{"compound": "orthorhombic Sr2Co2O5", "space_group": "Pmmm", "method": "r²SCAN linear response", "width of the magnon spectrum calculated by linear response [meV]": 195, "Curie-Weiss temperature from linear response [K]": -1126, "linear-response magnon speed [km/s]": 78.1}
{"compound": "rhombohedral ThTc2O6", "space_group": "R32", "method": "r²SCAN linear response", "width of the magnon spectrum calculated by linear response [meV]": 228, "Curie-Weiss temperature from linear response [K]": -1007, "linear-response magnon speed [km/s]": 80.6}
{"compound": "tetragonal LiFeS2", "space_group": "I-42d", "method": "r²SCAN linear response", "width of the magnon spectrum calculated by linear response [meV]": 186, "Curie-Weiss temperature from linear response [K]": -1374, "linear-response magnon speed [km/s]": 72.5}
{"compound": "tetragonal RbMnP", "space_group": "P4/nmm", "method": "r²SCAN linear response", "width of the magnon spectrum calculated by linear response [meV]": 136, "Curie-Weiss temperature from linear response [K]": -2278}
{"compound": "tetragonal Ba2Ag2NiO2S2", "space_group": "I4/mmm", "method": "r²SCAN linear response", "width of the magnon spectrum calculated by linear response [meV]": 93, "Curie-Weiss temperature from linear response [K]": -310, "linear-response magnon speed [km/s]": 41.1}
{"compound": "orthorhombic CsFeSnS3", "space_group": "Cmcm", "method": "r²SCAN linear response", "width of the magnon spectrum calculated by linear response [meV]": 84, "Curie-Weiss temperature from linear response [K]": -501, "linear-response magnon speed [km/s]": 43.6}
{"compound": "cubic KPdF3", "space_group": "Pm-3m", "method": "r²SCAN linear response", "width of the magnon spectrum calculated by linear response [meV]": 387, "Curie-Weiss temperature from linear response [K]": -1041, "linear-response magnon speed [km/s]": 145.5}
{"compound": "tetragonal Nd2NiO4", "space_group": "I4/mmm", "method": "r²SCAN linear response", "width of the magnon spectrum calculated by linear response [meV]": 187, "Curie-Weiss temperature from linear response [K]": -560, "linear-response magnon speed [km/s]": 77.1, "mean-field Néel temperature T_N from linear-response theory [K]": 623}
{"compound": "tetragonal RbCrF3 perovskite", "system": "transition: Néel", "method": "r²SCAN linear response", "width of the magnon spectrum calculated by linear response [meV]": 47, "linear-response magnon speed [km/s]": 3.2}
{"compound": "tetragonal Ca2CuO2Cl2", "space_group": "I4/mmm", "experiment": "highest magnon energy = 320 meV (at 15 K, by resonant inelastic x-ray scattering, on a single crystal)", "method": "r²SCAN linear response", "width of the magnon spectrum calculated by linear response [meV]": 527, "Curie-Weiss temperature from linear response [K]": -274, "linear-response magnon speed [km/s]": 169.3}
{"compound": "tetragonal KCoS2", "space_group": "I-42d", "method": "r²SCAN linear response", "width of the magnon spectrum calculated by linear response [meV]": 126, "Curie-Weiss temperature from linear response [K]": -796, "linear-response magnon speed [km/s]": 56.7, "mean-field Néel temperature T_N from linear-response theory [K]": 463}
{"compound": "cubic Ba4Fe6O13", "space_group": "I-43m", "method": "r²SCAN linear response", "width of the magnon spectrum calculated by linear response [meV]": 177, "Curie-Weiss temperature from linear response [K]": -1413, "linear-response magnon speed [km/s]": 51.7}